{"formula": "ordered GeS0.25Se0.75", "sg": "#6", "xc": "rVV10", "bulk elastic modulus [GPa]": 29}
{"formula": "W2Se3S", "sg": "Cm", "case": "sheet, 2 layers", "xc": "LDA", "remark": "doubtful", "IP [eV]": 5.6}
{"formula": "NiAs-type CrSb", "xc": "r²SCAN", "magnetic moment per atom [μ_B/atom]": 1.5}
{"formula": "calcium zinc cadmium oxide CaZnCd2O4", "sg": "#111", "xc": "MACE-MPA-0 (machine-learned potential)", "S-wave velocity of the polycrystalline material [km/s]": 2.005, "Debye temperature (elastic) [K]": 268.2}
{"formula": "intermetallic BaFe2Al9", "sg": "#191", "xc": "GGA-PBE", "computed energy band gap [eV]": 0.0, "observed": "band gap 0 eV (hexagonal BaFe2Al9 type, metallic, no gap)"}
{"formula": "C", "case": "P substituting for C in a sheet, 1 in 32", "xc": "HSE", "EA [eV]": 3.9}
{"formula": "ordered Mg0.25Hg0.75S", "sg": "#156", "xc": "r2SCAN+D4", "bulk elastic modulus [GPa]": 60}
{"formula": "CuPt-ordered Ga2PAs", "sg": "R3m", "case": "(11-20) surface, 5.9 Å film", "xc": "GGA-PBE", "EA [eV]": 4.8}
{"formula": "lithium tin tungsten oxide Li2SnWO6", "sg": "#146", "case": "neutral W-site vacancy, supercell size: 40 atoms", "xc": "GGA-PBEsol", "maximum spin magnetic moment on a single atom [μB]": 0.692}
{"formula": "rutile TiO2 (101)", "case": "7.4 Å thick film", "xc": "GGA-PBEsol", "computed energy band gap [eV]": 1.9, "observed": "bulk TiO2 (rutile, P42/mnm): band gap 3.05 eV"}
{"formula": "Ti2TaPd3Ge3", "sg": "Amm2", "xc": "PET-OMat-S (machine-learned potential)", "heat of formation [eV/atom]": -0.6}
{"formula": "SiO2 (010)", "sg": "#9", "case": "4.4 Å thick film", "xc": "GGA-PBEsol", "IP [eV]": 8.5, "observed": "SiO2 (amorphous): ionisation energy 9.4 eV"}
{"formula": "Mo4Se3STe4", "case": "2D slab", "xc": "PBE+SOC", "remark": "doubtful", "IP [eV]": 4.7}
{"formula": "intermetallic Nb3Mo4 (110)", "sg": "#12", "case": "13.1 Å thick film", "xc": "GGA-PBEsol", "near-Fermi-level density of states (DOS, window half-width ≈ 0.2 eV) [states/eV per atom]": 0.748}
{"formula": "YScN2", "sg": "C2/m", "case": "(010) surface, 8.3 Å film", "xc": "MACE-MPA-0 (machine-learned potential)", "γ_surf [J/m²]": 2.2}
{"formula": "ordered TlCl0.5I0.5", "sg": "#38", "case": "2D slab, 3-layer slab", "xc": "HSE06@PBE", "computed lowest direct bandgap [eV]": 1.991}